Simulation summary

1. Fe5(PO4)4 (#2): r2SCAN+U mean atomic volume 12 Å^3/atom
2. MgBeSi2P4 (#82): LAK mean atomic volume 19 Å^3/atom
3. forsterite (magnesium orthosilicate): r2SCAN mean atomic volume 10 Å^3/atom; vs measured: volume 10.37 Å³/atom (295 K, diffraction)
4. SrB4S7 (#31): HSE06 mean atomic volume 16 Å^3/atom
5. ThOs2B2 (#70): r2SCAN mean atomic volume 15 Å^3/atom
6. L12 trinickel silicide: r2SCAN mean atomic volume 10 Å^3/atom
7. LuMnGe2 (#55): r2SCAN mean atomic volume 18 Å^3/atom
8. Cd2OTe (#122): r2SCAN+rVV10 mean atomic volume 23 Å^3/atom
9. Mn2VGe (Fm-3m): r2SCAN mean atomic volume 14 Å^3/atom
10. YZrCo6B4 (#191): r2SCAN mean atomic volume 10 Å^3/atom
11. Ti6GaSb (#200): PBEsol mean atomic volume 16 Å^3/atom
12. Tl8Pb (#139): r2SCAN mean atomic volume 30 Å^3/atom